Calculated properties

compound & space group & case & theory & remark & result & measured \\
\hline
ErBiW$_2$O$_9$ & Pnma & - & r2SCAN0 & - & a-axis length 31.668 Å; lattice constant b 5.593 Å; cell length c 3.920 Å & a = 32.112, b = 5.64, c = 3.958 Å (293 K, diffraction, on the paper's own axes) \\
CuAlTe2 & I-42d & - & RPBE & - & enthalpy of formation -0.3 eV atom⁻¹ & - \\
tetragonal bismuth oxychloride & P4/nmm & - & r2SCAN0 & without LO-TO splitting & maximum zone-center phonon frequency (no LO-TO splitting) 513 cm-1 & - \\
TlTaS3 & Pnma & on the r2SCAN structure & r2SCAN with spin-orbit coupling & - & calculated bandgap energy 0.7 eV & band gap 0.78 eV (chain structure of edge-sharing double octahedra, powder, optical measurement) \\
ScCu$_2$ & I4/mmm & - & MS2 & - & enthalpy of formation -0.2 eV atom⁻¹ & - \\
zinc aluminate spinel & - & using the r²SCAN-relaxed structure & G0W0@PBE & - & calculated minimum vertical gap between the valence and conduction bands 6.85 eV & - \\
Hg$_7$InS$_6$Cl$_5$ & P-1 & - & vdW-DF3-opt2 & - & enthalpy of formation -0.5 eV atom⁻¹ & - \\
CsSCN (cesium thiocyanate) & Pnma & - & r²SCAN & - & isotropic modulus of rigidity 5.02 GPa; orientation-averaged Young's modulus 13.4 GPa; polycrystalline Poisson's ratio ν 0.334; elastic stiffness c11 19.1 GPa; elastic stiffness c12 7.0 GPa; elastic stiffness c13 14.3 GPa & - \\